Ni3Ga4 (Ia-3d): theory against experiment

Volume. Calculations give 13.02 Å³/atom with DFT (r2SCAN). Measurements give 13.27 Å³/atom (diffraction).